Computed values

Calculations on an orthorhombic beryllium silicon nitride(010) slab (Pna2$_{1}$, orthorhombic) (thickness t = 8.6 Å) with HSE06 yield a theoretical smallest direct gap of 4.914 eV.
Calculations on the (11-20) surface of SrCaNI (R-3m) (7.7 Å film) with HISS yield a theoretical smallest direct gap of 2.246 eV.
With PBEsol+D3(BJ), we obtain for a (111) slab of diamond (carbon) (hydrogen-terminated film, 4.1 Å thick) (remark: doubtful) a theoretical smallest direct gap of 4.516 eV. In experiments on bulk C (diamond, Fd-3m), the smallest direct gap is 7.2 eV (298 K).
Calculations on the (100) surface of Bi2O2S (Pnnm) (3.8 Å film) with LDA yield a theoretical smallest direct gap of 1.476 eV.
Calculations on the (100) surface of In2GaP2Sb (I-4m2) (10.5 Å film) with HSE06 yield a theoretical smallest direct gap of 1.106 eV.
Calculations on MgCd$_{3}$ZnTe$_{5}$ (R3m, rhombohedral) with HSE06 yield a theoretical smallest direct gap of 1.715 eV.
With PBEsol, we obtain for an ordered CdS$_{0.2}$Se$_{0.8}$(100) slab (I$\bar{4}$m2, tetragonal) (thickness t = 8.5 Å) a theoretical smallest direct gap of 1.383 eV.
With HSE06+D3(BJ), we obtain for orthorhombic SiP2 (Pnma) a theoretical smallest direct gap of 1.995 eV. As measured, SiP2 (Pnma) has a smallest direct gap of 2.26 eV (orthorhombic layered, polarisation-resolved reflectance contrast).
Calculations on a MgTl$_{2}$SiSe$_{4}$(100) slab (I$\bar{4}$2m, tetragonal) (thickness t = 7.9 Å) with HSE06 yield a theoretical smallest direct gap of 1.823 eV.
With LDA, we obtain for an InAl$_{3}$As$_{3}$Sb(010) slab (Cm, monoclinic) (thickness t = 4.2 Å) a theoretical smallest direct gap of 1.916 eV.
Calculations on YAgSnTe$_{3}$ (P2$_{1}$/m, monoclinic) with PBEsol yield a theoretical smallest direct gap of 0.904 eV.
With HSE06, we obtain for a 4H-germanium(10$\bar{1}$1) slab (hydrogen-terminated film, 7.6 Å thick) a theoretical smallest direct gap of 1.879 eV.